GGA-PBE run on rutile (titania), (1 0 0) surface plane, 9.3 Å thick film finished: ionization energy = 7.68 eV; vs measured: TiO2 (P42/mnm): ionisation energy 7.36 eV (single crystal, (001) face, photoelectron spectroscopy)
HSE run on t-zirconium oxide(1 0 0) surface, 5.4 Å thick film finished: ionization energy = 5.91 eV
GGA-PBE run on aluminium oxide (Al₂O₃), (100) surface slab, around 12 Å in thickness finished: ionization energy = 6.93 eV
PBE+D3(BJ) run on HfZrS4 (space group P21/m), sheet, 1 layer finished: ionization energy = 6.36 eV
PBEsol+D3 run on CuPt-ordered InGaAs2 (space group R3m), (11-20) surface, 4.2 Å film finished: ionization energy = 5.26 eV
r²SCAN run on SnGe4 (space group C2/m), (100) surface, 12.1 Å film, hydrogen-capped finished: ionization energy = 4.59 eV
SCAN run on ordered Al₀.₂₅Ga₀.₇₅Te, two-dimensional crystal finished: ionization energy = 5.16 eV
optB86b-vdW run on cinnabar (mercuric sulfide) (space group No. 154), (101̄0) surface plane, 11.9 Å thick film finished: ionization energy = 6.03 eV; vs measured: HgS (phase not stated): ionisation energy 5.9 eV (photoelectric threshold)
r²SCAN run on Sn₃SeTe₂(112̄0) surface (space group No. 164), 8.9 Å thick film finished: ionization energy = 4.72 eV
PBEsol+D3 run on antifluorite lithium selenide(1 1 1) surface, 13.7 Å thick film finished: ionization energy = 4.39 eV
DFT-LDA run on BiAsSeTe₂, two-dimensional crystal (remark: doubtful) finished: ionization energy = 5.54 eV
r²SCAN run on O3-potassium chromium disulfide(112̄0) surface, 7.2 Å thick film finished: ionization energy = 3.76 eV
GGA-PBEsol run on BiSb₃(112̄0) surface (space group No. 160), 6.6 Å thick film finished: ionization energy = 4.55 eV
GGA-PBEsol run on GaTiCl₆ (space group No. 146), two-dimensional crystal, 2 monolayers finished: ionization energy = 5.55 eV
GGA-PBE run on RbO₃Cl(112̄0) surface (space group No. 160), 9.1 Å thick film finished: ionization energy = 6.27 eV
GGA-PBE run on B3 aluminum arsenide(1 1 0) surface, 10.1 Å thick film finished: ionization energy = 5.31 eV; vs measured: AlAs (F-43m): ionisation energy 6 eV
DFT-LDA run on gray As (space group R-3m), sheet, 2 layers finished: ionization energy = 4.29 eV
r²SCAN run on ordered Mg₀.₅Zn₀.₅O(112̄0) surface (space group No. 156), 4.9 Å thick film finished: ionization energy = 5.86 eV
r²SCAN run on PbS (space group P63mc), (11-20) surface, 4.1 Å film finished: ionization energy = 5.03 eV; vs measured: PbS (Fm-3m): ionisation energy 5 eV (photoemission threshold)
GGA-PBE run on ordered Ga₀.₂Al₀.₈As(1 0 0) surface (space group No. 44), 4.1 Å thick film finished: ionization energy = 5.55 eV
GGA-PBEsol run on InGaSeTe (space group R3m), sheet, 2 layers (remark: doubtful) finished: ionization energy = 5.62 eV
HSE run on ordered Sb₂Se₁.₅Te₁.₅(0 1 0) surface (space group No. 12), 4.2 Å thick film finished: ionization energy = 5.59 eV
GGA-PBEsol run on ordered Sc₀.₅In₀.₅N(0 1 0) surface (space group No. 12), 6.5 Å thick film finished: ionization energy = 4.40 eV
GGA-PBE run on lithium metagermanate (Li₂GeO₃) (space group No. 36), (1 0 0) surface plane, 14.4 Å thick film finished: ionization energy = 6.16 eV